AgCu2Al in R-3m, no. 166 | PET-MAD-S 1.6 (machine-learned potential) | volume: 14 Å3/atom
zinc-blende InP in F-43m | DFT-PBEsol | volume: 25 Å3/atom [experiment: volume 25.41 Å³/atom (diffraction)]
NbRh3 in Pm-3m, no. 221 | DFT-PBEsol | volume: 14 Å3/atom [experiment: volume 14.43 Å³/atom (diffraction)]
CuPt-ordered Ga2PAs in R3m, no. 160 | SCAN | volume: 21 Å3/atom
rock-salt scandium(III) nitride | PET-OMAD-S (machine-learned potential) | volume: 11 Å3/atom [experiment: volume 10.94 Å³/atom (diffraction)]
Cu3ZnSSe3 in Pm | DFT-PBE | volume: 21 Å3/atom
Ca2OF2 in Cmmm, no. 65 | DFT-PBEsol | volume: 14 Å3/atom
Pb2ZrSnO6 in I4/m, no. 87, at a pressure of 8 GPa | DFT-PBEsol | volume: 13 Å3/atom
BaPbTi2O6 in Amm2, no. 38 | MACE-MPA-0 (machine-learned potential) | volume: 13 Å3/atom
InScN2 in P3m1, no. 156 | DFT (LDA) | volume: 15 Å3/atom
InAlHf2O6 in P4/mmm, no. 123 | DFT-PBEsol | volume: 13 Å3/atom
Sr2ZrTiO6 in P4mm, no. 99 | SevenNet-0 (machine-learned potential) | volume: 14 Å3/atom
Cd4SSeTe2 in Pm, no. 6, +1.2% biaxial strain parallel to (001) | optB88-vdW | volume: 33 Å3/atom
MnFePtNi9 in P4mm, no. 99 | MACE-MPA-0 (machine-learned potential) | volume: 12 Å3/atom
SiGe7 in Pmm2 | DFT (LDA) | volume: 22 Å3/atom
8H-SiC in P63mc, +0.8% biaxial strain in the (0001) plane | DFT-PBE | volume: 11 Å3/atom [experiment: unstrained SiC (8-layer polytype, P63mc): volume 10.34 Å³/atom (diffraction)]
AgInPBr in P2/m, no. 10, at a pressure of 3 GPa | DFT-PBEsol | volume: 21 Å3/atom
paraelectric LiNbO3 in R-3c | PBE+rVV10L | volume: 11 Å3/atom [experiment: volume 10.29 Å³/atom (diffraction)]
BaSrZr2O6 in P4/mmm, no. 123, ordering with P4/mmm symmetry, 33% of pairs unlike | DFT-PBE (remark: doubtful: the cells may differ in a second way, such as a distortion that only some of them made, so their differences needn't come from the stated change) | volume: 15 Å3/atom
Cs2Sn2Cl3Br3 in Pmm2, no. 25, +2.4% biaxial strain parallel to (001) | DFT-PBEsol | volume: 37 Å3/atom
AlWN2 in P63/mmc | DFT-PBEsol | volume: 9 Å3/atom
BPS4 (boron thiophosphate) in I222, no. 23, +3.6% biaxial strain parallel to (001) | r2SCAN+D3(BJ) | volume: 22 Å3/atom [experiment: unstrained BPS4 (I222): volume 22.15 Å³/atom (diffraction)]
TaWN2 in P3m1 | DFT-PBE | volume: 13 Å3/atom
PbGeCSi in P3m1, no. 156, -1.2% biaxial strain parallel to (0001) | DFT-PBEsol | volume: 19 Å3/atom